Simulation summary

- Li2AgF6 (P42/mnm): HSE06 hybrid DFT calculated band gap E_g 2.35 eV
- Ba2MgTe3 (Pnma): HSE06 hybrid DFT calculated band gap E_g 2.29 eV
- PaCF (C2/m): r2SCAN meta-GGA calculated band gap E_g 0.00 eV
- Nd2Cu2Hg (Cmmm): HSE06 hybrid DFT (remark: 4f levels left out) calculated band gap E_g 0.00 eV
- V3O5 (trivanadium pentoxide) (P2/c): HSE06 hybrid DFT calculated band gap E_g 1.92 eV; vs expt.: optical gap = 0.62 eV (298 K)
- ordered Mg0.25Cd0.25Zn0.5Te (I-42m): HSE06 hybrid DFT calculated band gap E_g 2.18 eV
- HgPdTeO6 (P-31c): HSE06 hybrid DFT calculated band gap E_g 2.91 eV
- AcBi3S6 (P21/m): HSE06 hybrid DFT calculated band gap E_g 2.04 eV
- chalcopyrite BeSnAs2 (I-42d): HSE06 hybrid DFT calculated band gap E_g 1.33 eV
- CaLu2Te4 (P2/m): HSE06 hybrid DFT calculated band gap E_g 1.22 eV
- ordered Mg0.25Zn0.75S (I-42m): HSEsol calculated band gap E_g 3.54 eV; vs expt.: Mg0.25Zn0.75S (alloy, P63mc): band gap = 3.95 eV (film, 300 K, optical transmission)
- Ca10Si3O12(SO4)3F2 (P-6): HSE06 hybrid DFT calculated band gap E_g 6.36 eV
- Rb2Mg2S3 (C2/m): HSE06 hybrid DFT calculated band gap E_g 3.33 eV
- BaSr2O3 (Immm): HSE06 hybrid DFT calculated band gap E_g 3.92 eV
- Ag4As2O5 (Pnna): DD-r²SCANH with spin-orbit coupling calculated band gap E_g 3.48 eV
- Cu2CdGeTe2S2 (C2): HSE06 hybrid DFT calculated band gap E_g 1.04 eV
- Hg3Bi4Sb2 (P-3m1): r²SCAN+rVV10 calculated band gap E_g 0.00 eV
- InP3O9 (indium metaphosphate) (Cc): HSE06 hybrid DFT calculated band gap E_g 6.67 eV; vs expt.: InP3O9 (phase not stated): band gap = 5.6 eV
- Sc6Ni2Si (P-62m): r2SCAN meta-GGA calculated band gap E_g 0.00 eV
- Al2TeSe2 (Cc): HSE06 hybrid DFT calculated band gap E_g 1.88 eV
- MgZrO3 (R-3): HSE06 hybrid DFT calculated band gap E_g 6.31 eV
- LiGdCl4 (I41/a): HSE06 hybrid DFT calculated band gap E_g 5.82 eV
- K2LiSb (Cmcm): r²SCAN+rVV10 calculated band gap E_g 1.30 eV
- Tm11Ir4In9 (Cmmm): r2SCAN meta-GGA (remark: 4f levels left out) calculated band gap E_g 0.00 eV
- ordered Ge0.3125Si0.6875 (P1): HSE06 hybrid DFT calculated band gap E_g 1.08 eV
- Ba3PbF8 (I4/mmm): DD-r²SCANH with spin-orbit coupling calculated band gap E_g 8.61 eV
- Lu3AlO6 (R-3): HSE06 hybrid DFT calculated band gap E_g 6.13 eV
- NaSbTe2 (R-3m): HSE06 hybrid DFT calculated band gap E_g 1.15 eV; vs expt.: NaSbTe2 (alloy, Fm-3m): band gap = 0.47 eV
- NaSi2N3 (Cmc21): HSE06 hybrid DFT calculated band gap E_g 5.76 eV
- chalcopyrite zinc silicon arsenide: r2SCAN meta-GGA calculated band gap E_g 1.43 eV; vs expt.: band gap = 1.7 eV (chalcopyrite, 298 K)
- Cu2MgSiSeS3 (Cm): r2SCAN meta-GGA calculated band gap E_g 1.89 eV
- TaSe5 (Cmcm): HSE06 hybrid DFT calculated band gap E_g 0.00 eV